DFT results

## TiCrB4 [Immm]
DFT-r2SCAN results
ρ: 4.85 g/cm³
energy above the lowest-energy combination of other phases: 23 meV/atom
atomisation energy per atom: 6.20 eV atom⁻¹
density of states at the Fermi level: 0.19 per eV per atom

## Ba3Ni4P4H2 [P4/mmm]
DFT-r2SCAN results
ρ: 5.34 g/cm³
energy above the lowest-energy combination of other phases: 37 meV/atom
atomisation energy per atom: 4.11 eV atom⁻¹
density of states at the Fermi level: 0.52 per eV per atom

## Rb2H2TeSe [Pmc21]
DFT-r2SCAN results
electronic contribution to the dielectric constant from r2SCAN: 4.01

## GeO2 [P-3m1]
r²SCAN+rVV10 results
mean atomic volume: 10.8 Å^3/atom
expt.: GeO2 (P42/mnm): volume 9.22 Å³/atom (diffraction)

## double perovskite Ca2ScTaO6
DFT-r2SCAN results
G: 98 GPa
Young's modulus of elasticity: 247 GPa

## NaBaCoH6 [F-43m]
DFT-r2SCAN results
formation energy: -0.45 eV atom⁻¹

## LiTlO2 [R-3m]
DFT-r2SCAN results
calculated lowest direct bandgap: 1.37 eV

## CaZn2As2 [P-3m1], temperature: 300, grain: 50
Boltzmann equation in PET-MAD (on a structure that the potential relaxed and DFT didn't) results
average lattice thermal conductivity at 300 K from the Boltzmann transport equation with a machine-learned potential: 4.30 W m⁻¹ K⁻¹
largest eigenvalue of the κ_l tensor at 300 K (MLIP + BTE): 4.80 W m⁻¹ K⁻¹
κ_L along the lowest-κ direction at 300 K (MLIP, BTE): 3.10 W m⁻¹ K⁻¹
ratio of maximum to minimum directional lattice thermal conductivity at 300 K from the Boltzmann transport equation with a machine learning interatomic potential: 1.54
orientation-averaged phonon thermal conductivity at 300 K excluding phonon-isotope scattering (BTE with MLIP force constants): 4.30 W m⁻¹ K⁻¹
phonon ⟨Γ/ω⟩ at 300 K (MLIP, BTE): 2.4 %